First-principles data

crystal & symmetry & case & functional & remark & volume per atom [Å³/atom] & expt. \\
\hline
SrCa5O6 & C2/m & - & HSE12+SOC & - & 14.3 & - \\
CdZn4S3Se2 & R3m & - & GGA-PBEsol & - & 21.5 & - \\
CaRuO4 & I41/a & +0.5% equibiaxial strain in (001) & GGA-PBEsol & - & 12.7 & - \\
B19 WIr & - & -1.5% equibiaxial strain in (100) & HSE & - & 14.4 & unstrained WIr (Pmma): volume 14.78 Å³/atom (diffraction) \\
CdCuAg4 & C2/m & - & HSE & - & 17.3 & - \\
LaYCu2Si2 & P-3m1 & - & HSE & - & 20.0 & - \\
BaAg4La & F-43m & - & PET-OMat-S (machine-learned potential) & - & 25.4 & - \\
Cd2Zn3S2Se3 & Imm2 & -1.5% [010] uniaxial strain & MACE-MPA-0 (machine-learned potential) & - & 24.4 & - \\
ScCo2Pb & Fm-3m & - & HSE & doubtful & 17.1 & - \\
Ti3MoC4 & R-3m & - & SevenNet-0 (machine-learned potential) & - & 10.2 & - \\
SrY2O4 & Cmcm & - & PET-OMAD-S+D3(BJ) (machine-learned potential) & - & 14.2 & SrY2O4 (Pnma): volume 14.58 Å³/atom (diffraction) \\
FeGaPb & F-43m & - & rSCAN & not the ground state & 20.4 & - \\